{"formula": "orthorhombic CaTlCsBrI3", "sg": "#44", "xc": "DFT-PBEsol", "lowest ω_opt(Γ) (< 0 if imaginary) [cm⁻¹]": -35.12, "mean high-frequency relative permittivity": 3.864, "static refractive index n(0) averaged over directions": 1.966}
{"formula": "tetragonal Cd4BeS5", "sg": "#119", "xc": "DFT-PBEsol", "Debye temperature derived from elastic moduli [K]": 256.5}
{"formula": "orthorhombic PbCu2Te3", "sg": "#44", "xc": "DFT (LDA)", "electronic density of states near the Fermi level (within about 0.2 eV) [states/eV per atom]": 0.569}
{"formula": "tetragonal In2CuAgSe4", "sg": "#82", "case": "under +3% shear between [001] and [100]", "xc": "HISS", "calculated minimum direct band gap [eV]": 1.310, "energy difference ΔE with respect to the unstrained lattice [meV/atom]": 2.119, "τ_shear [GPa]": 0.868, "expt.": "In2CuAgSe4 (alloy, I-42d): band gap = 1.09 eV (film, 300 K, optical transmission)"}
{"formula": "rhombohedral Pb2FeNaO6", "sg": "#146", "xc": "DFT (r2SCAN)", "lowest ω_opt(Γ) (< 0 if imaginary) [cm⁻¹]": 91.61}
{"formula": "trigonal ZnPbMgSe3", "sg": "#156", "xc": "DFT-PBEsol", "volume [Å³ per atom]": 28}
{"formula": "IrRhHgGa", "sg": "F-43m", "xc": "PET-OMAD-S (machine-learned potential)", "longitudinal acoustic velocity (polycrystalline average) [km/s]": 3.995, "transverse elastic wave velocity in the polycrystal [km/s]": 1.540, "Debye temperature derived from elastic moduli [K]": 210.1}
{"formula": "cubic AgAuNi2", "sg": "#225", "case": "cell parameters taken from Ni2AuSn", "xc": "r2SCAN+SOC", "electronic density of states near the Fermi level (within about 0.2 eV) [states/eV per atom]": 1.142, "highest spin moment of any atom [μB]": 0.444, "magnitude of the largest atomic orbital magnetic moment [μB]": 0.064}